DFT results

Tl5Gd3O12 (R-3, rhombohedral) was studied in DFT (r2SCAN), where its atomic volume equals 15 Å³/atom.

Within r2SCAN+rVV10, BiSbS (C2/m, monoclinic) is found to have a calculated energy band gap of 0.0 eV.

Within DFT (r2SCAN), Co2RuIr (I-4m2, tetragonal) is found to have a bulk modulus B0 of 221 GPa.

CaHg2O3 (P-1) was studied in DFT (r2SCAN), where its D_calc equals 7.98 g/cc, its formation energy ΔEcp relative to the most competing phases equals 28 meV/atom and its E_coh per atom equals 3.31 eV per atom.

Within r2SCAN+rVV10, Ga2RuOS2 (Pbcm, orthorhombic) is found to have a magnetic moment per atom of 0.0 μB/atom.

The (111) surface of V9InSn2 (P4/mmm) was studied in DFT (r2SCAN), where its E_surf equals 1.8 J/m^2.

Within diffusion Monte Carlo on cohesion (with LDA's fixed nodes, against r2SCAN), LiCl (P6_3/mmc, hexagonal) is found to have a DMC correction to the cohesive energy of 0.08 eV per atom.

Cu3Ta7O19 (P6_3/m, hexagonal) was studied in DFT (r2SCAN), where its calculated direct gap Eg^dir equals 1.54 eV.

Within r2SCAN+rVV10, Cu3Ga2P4 (P-4m2) (no spin) is found to have an atomic volume of 17 Å³/atom.

Within DFT (r2SCAN), Ti3WN6 (P2/m) (no spin) is found to have a D_calc of 5.81 g/cc, an E_coh per atom of 6.30 eV per atom and a DOS at EF of 0.227 per eV per atom.

When TiNi (phase not stated) is measured, the shear modulus is 27 GPa (parent (austenite) phase). When TiNi (phase not stated) is measured, the Young's modulus is 82 GPa (shape memory alloy, 49-51 at.% Ni). Within DFT (r2SCAN), B33 TiNi is found to have a shear modulus of elasticity of 44.8 GPa and an elastic modulus of 123 GPa.

Within DFT (r2SCAN), Mn5Pt2S12 (I4_1/amd, tetragonal) is found to have a D_calc of 4.77 g/cc, a formation energy ΔEcp relative to the most competing phases of 46 meV/atom, an E_coh per atom of 4.02 eV per atom and a DOS at EF of 0.30 per eV per atom.

Li13Ti15C135 (Cmmm, orthorhombic) was studied in DFT (r2SCAN), where its atomic volume equals 9 Å³/atom.

Within DFT (r2SCAN), HoIr3B (Pm-3m, cubic) is found to have a shear modulus of elasticity of 118 GPa and an elastic modulus of 304 GPa.

Within derived from r2SCAN and from the RPA on formation and cohesion (on r2SCAN's orbitals), GdFeO3-type BiRhO3 is found to have a discrepancy in energy of formation between the random-phase approximation and the exchange-correlation functional of 0.01 eV per atom.

Within r2SCAN+U, KMn2F7 (Cmce, orthorhombic) is found to have a shear modulus of elasticity of 33 GPa and an elastic modulus of 80 GPa.

Within DFT (r2SCAN), TiIn2C (Cmcm) is found to have a magnetic moment per atom of 0.0 μB/atom.

KAgNiF6 (F-43m, cubic) was studied in r2SCAN+U, where its bulk modulus B0 equals 87 GPa.

GdLuY2RuBr5 (P1) was studied in r2SCAN+U, where its calculated energy band gap equals 0.1 eV.

In the lab, VO (Fm-3m) shows a volume of 8.57 Å³/atom (diffraction). Within r2SCAN+U, VO (P2/c, monoclinic) is found to have an atomic volume of 10 Å³/atom.

Within r2SCAN+rVV10, Sc2Te2Se (C2/c, monoclinic) is found to have a calculated energy band gap of 0.5 eV.

berlinite (AlPO4) (P3121) was studied in a fit to the RPA's screening (on r2SCAN's bands), where its inverse screening radius equals 1.38 Å⁻¹.

Ba2Ge2Bi (C2/m, monoclinic) was studied in DFT (r2SCAN), where its ΔEf equals -0.8 eV per atom.

Within derived from the RPA on formation and cohesion (on r2SCAN's orbitals), Sc6Hf2H15 (Imm2, orthorhombic) is found to have a RPA formation energy per H atom of -0.95 eV.